r²SCAN run on CaSnSe2 in P4/mmm finished: atomic volume = 26.8 A^3/atom
GGA-PBEsol run on BiFeO3 in R-3c (remark: doubtful) finished: atomic volume = 11.2 A^3/atom [measured: BiFeO3 (R3c): volume = 12.46 Å³/atom (298 K, diffraction)]
WC run on CsSbCl6 in R-3, +1.2% biaxial strain in the (0001) plane finished: atomic volume = 31.2 A^3/atom
GGA-PBEsol run on Zr8FeNiCo2 in P422 finished: atomic volume = 17.7 A^3/atom